First-principles data

| Compound | Symmetry | Case | Theory | Remark | Result | experiment |
|---|---|---|---|---|---|---|
| Ga2NP | R3m | (11-20) facet, 7.0-Å-thick slab | PBE+D3(BJ) | - | electron affinity 4.2 eV | - |
| Ca2H6Os | Fm-3m | - | PBE | - | electron effective mass 0.73 m_e | - |
| Ga4C3 | R-3m | - | PET-OMAD-S (machine-learned potential) | - | formation energy 0.5 eV/atom | - |
| CdHgSe2 | P3m1 | (11-20) facet, 8.7-Å-thick slab | PBEsol | - | surface energy 0.2 J/m2 | - |
| MgSe8Y4Zn | I-4m2 | point defect Sb(Se) (next to 1 Mg and 3 Y), 1 out of 16 | PBE | - | lattice constant a 8.218 Å; lattice constant c 11.73 Å; mean distance from the doped site to its 4 nearest neighbours 2.987 Å; change in volume per atom 1.312 % | - |
| Co3Fe | Pmmm | (1 1 0) facet, 8.0-Å-thick slab | PBEsol | - | magnetic moment 1.9 μB/atom | - |
| NiPdSi2 | Pmmn | (0 1 0) facet, 6.6-Å-thick slab | r2SCAN | - | mean distance to the nearest neighbour 2.342 Å; distance between the film's outermost nuclei 4.878 Å; shortest distance between two atoms 2.277 Å | - |
| GeO4Si | C2 | - | RPBE | doubtful: it includes the strain energy of another functional's geometry | formation energy -1.9 eV/atom | - |
| Li2NaS3 | Amm2 | - | PBE | doubtful: the gap is so narrow that the bands may be inverted | hole mass (harmonic mean over directions) 0.792 m_e | - |
| alpha-V2O5 | Pmmn | - | HSE06 | - | computed smallest direct gap 3.611 eV | smallest direct gap = 2.3 eV (powder, diffuse reflectance) |
| rutile-type zirconium(IV) oxide | P4_2/mnm | (0 0 1) facet, 8.2-Å-thick slab | HSE06@PBE | - | ionization potential 6.4 eV | - |
| rutile hafnium(IV) oxide | - | (0 0 1) facet, 19.4-Å-thick slab | vdW-DF-cx | doubtful: it includes the strain energy of another functional's geometry | surface energy 2.1 J/m2 | - |